DFT results

Compound, Symmetry, Case, Method, Remark, Result, measured
Fe2Co3Ni3, P-4m2, "Pd substituting for Ni (next to 4 Co, 4 Fe and 4 Ni), 16.7% Pd", DFT-PBE, -, N(E) within ~0.4 eV of EF 0.868 states/eV per atom; spin polarisation in the vicinity of the Fermi level -55.94 %; total magnetization of the cell 24.3 Bohr magnetons; maximum spin magnetic moment on a single atom 2.850 Bohr magnetons, -
SnGeSi₆C₈, #8, -, DFT-PBE, -, mixing energy relative to SnSi₃C₄ and GeSi₃C₄ in the R3m structure 1.263 meV atom⁻¹; hole effective mass (harmonic mean over directions) 0.546 m₀, -
InAlSbBi, R3m, -, SevenNet-0 (machine-learned potential), without LO-TO splitting, highest optical phonon frequency at Γ 254 cm⁻¹, -
K2TaNbO6, R3m, -, MACE-MPA-0 (machine-learned potential), -, heat of formation -2.7 eV per atom, -
C49 TiSi₂(001) surface, -, d_slab = 10.6 Å, DFT-PBE, -, N(E) within ~0.2 eV of EF 0.319 states/eV per atom, -
2H-ZnS(101̄0) surface, -, d_slab = 9.8 Å, DFT-PBE, doubtful: it includes the strain energy of another functional's geometry, E_surf 0.4 J m⁻², -
cadmium tin antimonide Cd₆SnSb, #123, "Pb-on-Cd substitution (PbCd) (next to 8 Cd and 2 Sb), with 4.17% lead", DFT-r2SCAN, -, unit-cell parameter a 5.775 Å; lattice parameter c 5.933 Å; average of the 10 shortest interatomic distances from the doping site 3.286 Å; per-atom volume change ΔV/V0 1.396 %, -
InGaSeTe, #160, "nanosheet, 3L", r2SCAN+D3(BJ), -, cleaving energy 0.3 J m⁻², -
WMo3S4Se4, Cm, "neutral Se vacancy (site 4 of 4), 24-atom cell, from the pure elements", r2SCAN+D3(BJ), doubtful: it includes the strain energy of another functional's geometry, E_form 3.1 eV, -
Cd₄Zn₄Se₃Te₅, #6, -, MACE-MPA-0 (machine-learned potential), -, heat of formation -0.5 eV per atom, -
thortveitite-type In₂Si₂O₇, -, -, DFT-PBEsol, doubtful: it includes the strain energy of another functional's geometry, heat of formation -2.3 eV per atom, -
In2SbBi, P4mm, "sheet, 2 layers", rVV10, -, work function φ 4.9 eV, -
SnGeSeS, -, nanosheet, PBE0@PBE, -, electron affinity χ 3.6 eV, -
tantalum tin sulfide TaSnS₂, #194, "neutral S vacancy defect (VS), 32-site supercell, all Δμ = 0 relative to the elemental phases", DFT-PBEsol, -, E_form 3.7 eV, -
zirconium titanium nitride ZrTi₂N₃, #12, -, vdW-DF-cx, -, N(E) within ~0.4 eV of EF 0.424 states/eV per atom, -
quartz (SiO₂), #154, "(101̄0) surface plane, d_slab = 11.4 Å", HSE06@PBE, -, calculated minimum vertical band gap 4.499 eV, "bulk SiO2 (P42/mnm): optical gap 8.75 eV (single crystal, 290 K, optical absorption threshold)"
beta-Co(111) surface, -, d_slab = 8.0 Å, DFT-PBEsol, -, E_surf 2.4 J m⁻², "Co (Fm-3m): mean surface energy 1.95 J/m² (solid-vapour, near melting point)"
WMoGeSi₃(010) surface, #38, d_slab = 6.9 Å, DFT-r2SCAN, -, work function φ 4.3 eV, -
tin germanide Sn₃Ge₅, #6, -, DFT-r2SCAN, -, unit-cell parameter a 6.018 Å; lattice constant b 4.256 Å; lattice parameter c 17.05 Å; conventional-cell β 90.05 deg, -
wurtzite AlP(112̄0) surface, -, d_slab = 7.7 Å, DFT (LDA), -, E_vac − E_VBM 6.0 eV, -
HfZrCO(112̄0) surface, #160, d_slab = 6.5 Å, DFT-r2SCAN, -, calculated bandgap energy 0.0 eV, -
tantalum niobium vanadium nitride TaNbVN₃, #38, "C-on-N substitution (C_N) (next to 2 Ta and 4 V), with 6.67% carbon", TPSS, doubtful, N(E) within ~0.4 eV of EF 0.214 states/eV per atom, -
rhodium cobalt silicide RhCo₃Si₄, #146, "Ge-on-Si substitution (GeSi) (next to 6 Co, 1 Rh and 6 Si), substituted fraction x = 1/16", rev-vdW-DF2, -, calculated E_LUMO − E_HOMO 0.000 eV, -
Sb₄SSe₅, -, "neutral S-on-Se antisite defect (SSe) (site 1 of 3) in a sheet, supercell of 20 atoms", DFT-HSE06, -, E_vac − E_VBM 5.7 eV, -
hafnium zirconium oxide HfZr₃O₈, #111, "Y-on-Zr substitution (YZr) (4-fold site), with 16.7% yttrium", HSEsol, -, calculated maximum gap around the Fermi energy 5.446 eV; calculated E_LUMO − E_HOMO 0.000 eV; total magnetization of the cell 1 Bohr magnetons; maximum spin magnetic moment on a single atom 0.074 Bohr magnetons, -
InAlSSe, -, nanosheet, DFT-r2SCAN, -, calculated bandgap energy 2.4 eV, -
WGeSi, Cmcm, "(001) surface, 4.6 Å film", DFT-r2SCAN, -, work function φ 4.7 eV, -
yttrium scandium aluminum oxide Y₂ScAlO₆, #146, -, DFT-r2SCAN, -, hole effective mass (harmonic mean over directions) 1.148 m₀, -
wurtzite AlSb, P63mc, "(10-10) surface, 3.8 Å film", DFT-PBE, -, E_surf 0.4 J m⁻², -
MgZnSi2O6, R3, -, SCAN, doubtful: it includes the strain energy of another functional's geometry, mixing energy relative to ZnSiO₃ and MgSiO₃ in the R3̄ structure -4.290 meV atom⁻¹, -
In-Al compound InAl₃, #47, -, DFT-PBE, -, V/N 20 Å³/atom, -
SnSi₂N₄(010) surface, #11, d_slab = 7.6 Å, HSE06@PBE, -, calculated minimum vertical band gap 1.135 eV, -